Crystal & Symmetry & System & Theory & Remark & Theoretical smallest direct gap [eV] & lab value \\
\hline
vacancy-ordered double perovskite rubidium hexabromostannate(IV) & - & - & PBE & - & 1.309 & - \\
Ga$_{2}$BAl$_{3}$N$_{6}$ & P31m, #157 & - & HSE06@PBE & - & 4.772 & - \\
alpha-GeTe & R3m & -2.4% biaxial strain in the (10-10) plane & PW91+SOC & doubtful: the gap is so narrow that the bands may be crossed or inverted & 0.323 & - \\
BST 50/50 & P4/mmm, #123 & - & WC & - & 1.999 & BaSrTi2O6 (alloy, Pm-3m): smallest direct gap = 3.96 eV (film, optical transmittance) \\
HfSnSi$_{2}$O$_{8}$ & I$\bar{4}$m2, #119 & +1.5% shear deformation between [100] and [001] & HSE06@PBE & - & 4.402 & - \\
zinc tin trioxide & Pnma, #62 & - & PBE & - & 1.066 & ZnSnO3 (R-3): band gap = 3.7 eV (powder, optical absorption) \\
marcasite ferrous disulfide & Pnnm, #58 & (001) biaxial strain, ε = +1.5% & GW (G0W0 from PBEsol) & doubtful: the step to a band edge, which was taken from another method's bands, may not hold here & 1.056 & - \\
In$_{3}$Ga$_{2}$AlP$_{6}$ & Cm, #8 & +2% [100] uniaxial strain & r²SCAN+D3(BJ) & - & 1.302 & - \\
MgCdSe2 & P3m1 & - & PBE & - & 1.302 & - \\
Ba$_{2}$SrZr$_{2}$SnO$_{9}$ & P3m1, #156 & (0001) biaxial strain, ε = +2% & PBE0@PBE & - & 6.467 & - \\
Hf2SnPtS8 & P2/m & -2.4% uniaxial strain along [100] & HSE06@PBE & - & 1.596 & - \\
wurtzite zinc monoselenide & - & - & PW91 & - & 1.162 & band gap = 2.8 eV (wurtzite) \\